Computed values

SrAg2AlSb in I4mm was studied in PET-OMat-S (machine-learned potential), where its atomic volume equals 24.3 Å³/atom.

Within DFT-PBEsol, hexagonal close-packed nickel is found to have an atomic volume of 10.4 Å³/atom. In the lab, Ni (Fm-3m) shows a volume of 10.94 Å³/atom (diffraction).

hexagonal sodium antimonide was studied in MACE-MPA-0+D3(BJ) (machine-learned potential), where its atomic volume equals 27.5 Å³/atom. Measurements on it find a volume of 29.48 Å³/atom (diffraction).

Within rVV10, 1T-hafnium disulfide is found to have an atomic volume of 22.7 Å³/atom.

Si3Ge in P3m1 was studied in DFT-PBEsol, where its atomic volume equals 20.6 Å³/atom.

MnP-type nickel germanide was studied in SevenNet-0 (machine-learned potential), where its atomic volume equals 13.6 Å³/atom. Experimentally, it has a volume of 13.40 Å³/atom (diffraction).

Within DFT-PBE, Fe2PtNi9 in P-3m1, No. 164 is found to have an atomic volume of 11.5 Å³/atom.

Within WC, Au4PbGe in I-4m2, No. 119 is found to have an atomic volume of 20.4 Å³/atom.

Within DFT-PBE, Sr4PdPb in Pmn21, No. 31 is found to have an atomic volume of 37.3 Å³/atom.

B2 MgAg in Pm-3m, No. 221 was studied in DFT-r2SCAN, where its atomic volume equals 17.9 Å³/atom. Experimentally, it has a volume of 18.00 Å³/atom (diffraction).

Within DFT-PBEsol, ordered Hf0.75Zr0.25N in Pm-3m, No. 221 (remark: doubtful: two programs disagree under PBEsol) is found to have an atomic volume of 11.4 Å³/atom.

Within DFT-r2SCAN, BaMgSi in P4/nmm, No. 129 is found to have an atomic volume of 28.2 Å³/atom. Experimentally, BaMgSi (P4/nmm) has a volume of 27.88 Å³/atom (diffraction).